First-principles data

When double perovskite Cs2InBiBr6 is calculated with hybrid DFT (HSE06), the calculated minimum direct band gap is 0.726 eV.

When PbZnS2 [Cm] is calculated with PBE0@PBE, the calculated band gap Eg is 2.23 eV.

We ran DFT-PBEsol on Cd2Zn2S3Se [P3m1] (remark: doubtful) and found that its average high-frequency dielectric constant is 6.769 and its static refractive index n(0) averaged over directions is 2.602.

When Pt3 S2 Se8 Zr2 [#164] (+2.4% uniaxial strain along [11-20]) is calculated with PBE+D3(BJ), the average volume per atom is 21.7 Å^3/atom.

When Hf9 Mn1 O20 [#12] is calculated with DFT (r2SCAN), the magnetization M is 0.10 μB/atom.

When Pt1 S4 Sn1 [#10] is calculated with PET-OMat-S (machine-learned potential) (remark: doubtful: it includes the strain energy of another functional's geometry), the E_form is -0.38 eV per atom.

When HfTi3O8 [Cmmm] (+0.75% uniaxial strain along [010]) is calculated with DFT-PBEsol, the longest Ti bond length in the first coordination shell is 2.031 Å.

We ran DFT-PBE on B3 C1 Ti4 [#6] (+2.4% biaxial strain in the (001) plane) and found that its longest B bond length in the first coordination shell is 1.805 Å and its strain perpendicular to the (001) plane is -1.135 %.

We ran r2SCAN+D3(BJ)-ATM on Mg5CdO6 [Cm] (remark: doubtful: it includes the strain energy of another functional's geometry) and found that its E_form is -2.61 eV per atom.

We ran DFT-PBE on Pt1 Ru5 [#47] (on the lattice of PtNi5) and found that its calculated band gap Eg is 0.00 eV.

We ran DFT-PBEsol on FeCo2PdNi4 [P-4m2] and found that its magnetization M is 1.11 μB/atom.

We ran PET-OMat-S (machine-learned potential) on ordered Sn0.125Si0.875 [#6] (+0.75% biaxial strain in the (100) plane) (remark: without LO-TO splitting) and found that its highest phonon wavenumber at q = 0 (without LO–TO splitting) is 483 cm^-1.

We ran DFT-PBE on Ti3NbN4 [Pm-3m] and found that its average volume per atom is 9.9 Å^3/atom.

When B5P3As2 [R3m] is calculated with DFT (r2SCAN), the E_form is -0.32 eV per atom.

When Se2 Sn1 Zn1 [#99] (on the lattice of SnZnS2) is calculated with rev-vdW-DF2, the mean distance to the closest neighbouring atom is 2.565 Å and the ⟨dNN⟩ (Se site, 2-fold coordination) is 2.457 Å.

We ran PET-OMat-S (machine-learned potential) on magnesium silicon phosphide (MgSiP2) [#156] (remark: without LO-TO splitting) and found that its highest phonon wavenumber at q = 0 (without LO–TO splitting) is 507 cm^-1.

We ran DFT (LDA) on an ultrathin sheet of niobium diselenide (NbSe2) (+2.4% biaxial strain in its plane) (remark: without LO-TO splitting) and found that its highest phonon wavenumber at q = 0 (without LO–TO splitting) is 279 cm^-1.

We ran DFT-PBEsol on ordered Zr0.4Ti0.6 [#166] and found that its average volume per atom is 18.6 Å^3/atom.

When Ge1 Hf2 O8 Zr1 [#25] is calculated with DFT-PBEsol, the density is 8.346 g/cm^3, the mean distance to the closest neighbouring atom is 2.010 Å, the lattice constant a is 3.500 Å, the lattice parameter b is 3.523 Å, the length of lattice vector c is 10.47 Å and the ⟨dNN⟩ (Ge site, 4-fold coordination) is 1.968 Å.

We ran DFT-PBE on Cu1 Mn1 O4 Pb2 [#123] and found that its magnetization M is 0.00 μB/atom.

When 15R-ZnS [R3m] is calculated with Stillinger-Weber (force field), the average volume per atom is 19.7 Å^3/atom. When it is measured, the volume is 19.85 Å³/atom (15-layer polytype, diffraction).

We ran PBE+D3 on Al1 In1 O3 [#161] (+1.5% biaxial strain in the (11-20) plane) and found that its E_strained − E_unstrained is 4.143 meV per atom and its average in-plane normal stress (+ tensile, − compressive) is 4.474 GPa.

When CsZnCoF6 [Imma] is calculated with PBE+U, the average volume per atom is 16.2 Å^3/atom.

We ran spline MEAM (force field) on open-framework silicon (Si24) (-1.5% biaxial strain in the (100) plane) and found that its E_strained − E_unstrained is 7.240 meV per atom and its average in-plane normal stress (+ tensile, − compressive) is -3.710 GPa.

When defect chalcopyrite zinc indium telluride (at 6 GPa) is calculated with DFT (LDA), the average volume per atom is 28.5 Å^3/atom.

We ran GFN1-xTB (tight binding) on ordered Sn0.375Ge0.625 [#215] and found that its average volume per atom is 27.1 Å^3/atom.

We ran PBE+D3(BJ) on β-BiI [C2/m] (+1.5% uniaxial strain along [100]) and found that its harmonic mean of the directional hole effective masses is 0.656 m0, its E_strained − E_unstrained is 0.377 meV per atom and its uniaxial stress σ (positive in tension) is 0.211 GPa.

We ran PBE+D3(BJ) on SnReS4 [P-6m2] (-3% uniaxial strain along [1-100]) and found that its lattice constant a is 3.352 Å, its length of lattice vector c is 11.68 Å, its density is 6.185 g/cm^3, its mean distance to the closest neighbouring atom is 2.474 Å, its minimum first-shell coordination distance d_min of Sn is 2.547 Å and its longest Sn bond length in the first coordination shell is 2.566 Å.

When Cd7HgSe8 [Cm] is calculated with HSE06@PBE, the calculated band gap Eg is 1.22 eV.

When ordered In0.5Ga0.5AlO3 [#8] is calculated with SCAN, the calculated minimum direct band gap is 3.474 eV.

We ran DFT-PBE on NaScZr2O6 [I-42m] and found that its E_form is -3.04 eV per atom.

When ordered GeZr0.5Ti0.5O3 [#25] is calculated with mBJ, the average electron effective mass is 0.48 m0.